Calculated properties

Task: estimate the DFT-r2SCAN result for silver magnesium platinum oxide (AgMgPt₂O₆) (Cmmm).
Answer: mean spins with what they induce (Ag) 1 μB

Task: estimate the DFT-r2SCAN result for LiAcPd2Ge2 (P-3m1).
Answer: mean Bader basin volume (Li) 3.3 Å³, mean Bader basin volume (Ac) 26.5 Å³, mean Bader basin volume (Pd) 22.4 Å³ and mean Bader basin volume (Ge) 21.6 Å³

Q: What does DFT-r2SCAN give for Nb6MoNi (I4/mmm)?
A: The quadrupole coupling size (Ni) is 8.48 MHz and the highest NQR line (Ni) is 4.24 MHz.

Q: What does r2SCAN+U give for lithium gadolinium uranium fluoride (LiGdUF₈) (I4̄)?
A: The magnetic moment is 0.45 μB/atom.

Q: What does DFT-r2SCAN give for Sc₄C₂F (R3̄m)?
A: The shear modulus is 52.1 GPa, the Young's modulus is 132 GPa, the Poisson ratio is 0.27, the density is 3.51 g/cm³, the hydrostatic bulk modulus is 93.6 GPa and the universal anisotropy index is 1.4.

Task: estimate the DFT-r2SCAN result for CeU4CN4 (R-3m).
Answer: resistivity times mean free path along worst axis 22.1 ×10⁻¹⁶ Ω m²

Q: What does DFT-r2SCAN give for Ca3AgSn2 (Pnma)?
A: The field gradient Vzz (Ag) is 10.4 ×10²¹ V/m² and the field gradient's asymmetry (Ag) is 0.09.

Q: What does DFT-r2SCAN give for Sr₃MgPt₃ intermetallic (Cmcm)?
A: The electrons per atom (filled shells, Pt 5d) is 9.4 and the band centre from the Fermi level (filled shells, Pt 5d) is -2.97 eV.

Task: estimate the DFT-r2SCAN result for MoNi₁₅Al₄ intermetallic (P4/mmm).
Answer: states at the Fermi level 0.48 per eV per atom

Q: What does r2SCAN+rVV10 give for C₄H₁₂F₆N₂Si (C2/c)?
A: The volume is 8.3 Å³/atom.
Measurements on it find a volume of 8.86 Å³/atom (293 K, diffraction).

Q: What does DFT-r2SCAN give for palladium bismuth selenide (Pd₃Bi₂Se₂) (I2₁3)?
A: The nearest neighbours (Pd–Se) is 2.45 Å and the nearest neighbours (Pd–Bi) is 2.84 Å.

Q: What does r2SCAN shifted to the HSE06 gap with spin–orbit coupling give for rubidium gold sulfide (RbAu₃S₂) (P3̄m1)?
A: The computed onset above band gap is 0.28 eV, the onset of direct absorption at 10 per μm is 2.75 eV, the direct absorption at 589 nm is 0.00 per μm and the efficiency of an ideal solar cell 0.5 μm thick by direct absorption is 11.9 %.

Task: estimate the DFT-r2SCAN result for Sn₃Ir₂NiScLa₂ (Amm2).
Answer: mean Bader charge (La) 1.44 e, mean Bader charge (Sc) 1.62 e, mean Bader charge (Ni) -0.75 e, mean Bader charge (Ir) -1.67 e and mean Bader charge (Sn) -0.14 e

Q: What does DFT-HSE06 give for SnMnTeO₆ (P321)?
A: The computed least direct gap is 2.05 eV and the computed band gap with spin-orbit coupling is 2.06 eV.

Q: What does DFT-r2SCAN give for the 99Ru Mössbauer parameters of neodymium ruthenium silicide (NdRuSi₂) (P2₁/m)?
A: The isomer shift against Ru metal (Ru) is -0.26 mm/s, the quadrupole coupling (Ru) is -0.25 mm/s, the field gradient Vzz (Ru) is -3.19 ×10²¹ V/m² and the field gradient's asymmetry (Ru) is 0.24.

Task: estimate the r2SCAN+rVV10 result for GaAsSeS₃ (P1).
Answer: hole mass (at 24° from c) 0.67 m_e, hole mass (at 15° from [1−1−1]) 1.1 m_e and hole mass (at 16° from [111]) 2.4 m_e

Task: estimate the DFT-r2SCAN result for calcium gallium nitride (Ca₃GaN) (Pm3̄m).
Answer: interband ε2 (3 eV) 2.6 and interband ε2 (5 eV) 3.3

Q: What does DFT-r2SCAN give for nickel silicide (Ni₅Si₃) (P6₃/mcm)?
A: The electrons per atom (filled shells, Ni 3d) is 8.9, the band centre from the Fermi level (filled shells, Ni 3d) is -2.64 eV, the electrons per atom (filled shells, Si 3p) is 3.1 and the band centre from the Fermi level (filled shells, Si 3p) is -5.25 eV.

Task: estimate the DFT-HSE06 result for C₆H₈MnO₄S₂ (P2₁2₁2).
Answer: computed least direct gap 4.98 eV

Q: What does r2SCAN+rVV10 give for Ba₂NBr (R3̄m)?
A: The gap slope with pressure is -52.1 meV/GPa, the computed gap slope with log volume is 2.31 eV, the computed least direct gap slope with log volume is 2.31 eV and the hydrostatic bulk modulus is 44.4 GPa.

Q: What does r2SCAN+rVV10 give for C₇H₈OS₂ (Pca2₁)?
A: The electron density of states mass is 7.8 m_e, the effective density of conduction states at 300 K is 5.4e+20 per cm³, the distance to the next conduction band is 0.00 eV, the hole mass is 2.8 m_e, the hole density of states mass is 3.6 m_e and the effective density of valence states at 300 K is 1.7e+20 per cm³.

Q: What does DFT-r2SCAN give for VIr₂Al₈ intermetallic (Immm)?
A: The plasma frequency is 2.60 eV, the rms Fermi velocity is 5.15 ×10⁵ m/s, the resistivity times mean free path is 41.8 ×10⁻¹⁶ Ω m², the lowest plasma frequency is 1.40 eV, the highest plasma frequency is 3.88 eV and the resistivity times mean free path along best axis is 21.4 ×10⁻¹⁶ Ω m².

Task: estimate the DFT-r2SCAN result for Y₂PdIn intermetallic (P4/mmm).
Answer: states at the Fermi level 0.50 per eV per atom

Q: What does DFT-r2SCAN give for Pd₄Ba₂GeSb₃ (P4̄m2)?
A: The interband ε2 (3 eV) is 6.5 and the interband ε2 (5 eV) is 7.1.

Q: What does DFT-r2SCAN give for AgB₂O₄ (I4̄2d)?
A: The magnetisation is 0.11 T.

Task: estimate the r2SCAN+rVV10 result for Cs2OsP2 (Ibam).
Answer: colour CIELAB (L*) 56, colour CIELAB (a*) -2, colour CIELAB (b*) -6 and colour CIELAB (C*) 6

Q: What does DFT-r2SCAN give for uranium rhenium silicide (U₂ReSi₃) (P6₃/mmc)?
A: The unscreened plasma energy of free electrons is 1.86 eV, the least unscreened plasma energy over polarisations is 1.63 eV, the lowest plasmon is 17.23 eV, the sunlight absorbed by an opaque piece is 43 %, the daylight through a 10 nm film is 19 % and the width of hyperbolic range is 0.00 eV.

Task: estimate the DFT-r2SCAN result for Hf₂NbZn intermetallic (P4/mmm).
Answer: volume 18.9 Å³/atom

Q: What does r2SCAN+rVV10 give for Zn2P2S6 (P-1)?
A: The electron effective mass is 0.87 m_e.

Q: What does DFT-r2SCAN give for TiYAsO (P4/nmm)?
A: The electrons per atom (filled shells, As 4p) is 3.9, the band centre from the Fermi level (filled shells, As 4p) is -3.27 eV, the electrons per atom (filled shells, O 2p) is 4.9 and the band centre from the Fermi level (filled shells, O 2p) is -4.63 eV.

Task: estimate the r2SCAN+rVV10 shifted to the HSE06 gap result for Cu₂CsIBrCl (P2₁/m).
Answer: onset of direct absorption at 1 per μm 3.76 eV, computed onset above band gap 0.33 eV, onset of direct absorption at 10 per μm 4.56 eV, direct absorption at 589 nm 0.00 per μm and efficiency of an ideal solar cell 0.5 μm thick by direct absorption 0.7 %

Q: What does DFT-r2SCAN give for Ca2Pt4ZnSb3 (P-4m2)?
A: The field gradient Vzz (Ca) is 0.26 ×10²¹ V/m², the field gradient's asymmetry (Ca) is 0.93, the quadrupole coupling size (Ca) is 0.260 MHz, the highest NQR line (Ca) is 0.051 MHz, the field gradient Vzz (Zn) is 1.63 ×10²¹ V/m² and the field gradient's asymmetry (Zn) is 0.00.